Simulation summary

With DFT (PBEsol), we obtain for YNbO4 (Pmn21) an energy of formation of -3.08 eV per atom.
Calculations on Cs2SnGeI6 (P4/m) (under uniaxial strain of -1% in the [001] direction) with DFT (PBE) yield a volume of 46.0 Å³ per atom.
Calculations on In3Al3N5P (P3m1) with PET-OMAD-S (machine-learned potential) yield an energy of formation of -0.54 eV per atom.
With DFT (LDA), we obtain for barium zinc fluoride (R-3m) (at 15 gigapascals) a volume of 11.7 Å³ per atom. In experiments on BaZnF4 (Cmc21) at ambient pressure, the volume is 14.93 Å³/atom (290 K, diffraction).
With DFT (PBEsol), we obtain for NbW2SnSi5 (Cm) an energy of formation of -0.32 eV per atom.
With DFT (LDA), we obtain for manganese gallium nitride (Pm-3m) a density of states within about 0.2 eV of the Fermi level of 0.706 states/eV per atom, a spin polarisation near the Fermi level of -12.14 % and a largest spin moment on one atom of 0.874 μB. In experiments on it, the ordered moment is 2.34 μB (cubic, for Mn, 4.2 K).
Calculations on TiPBr (P3m1) (under biaxial strain of -1% in the (0001) plane) with GW (G₀W₀@PBE) yield a calculated smallest direct gap of 1.805 eV.
Calculations on KCuNiO2 (Cmcm) with PBE+U yield a volume of 14.9 Å³ per atom.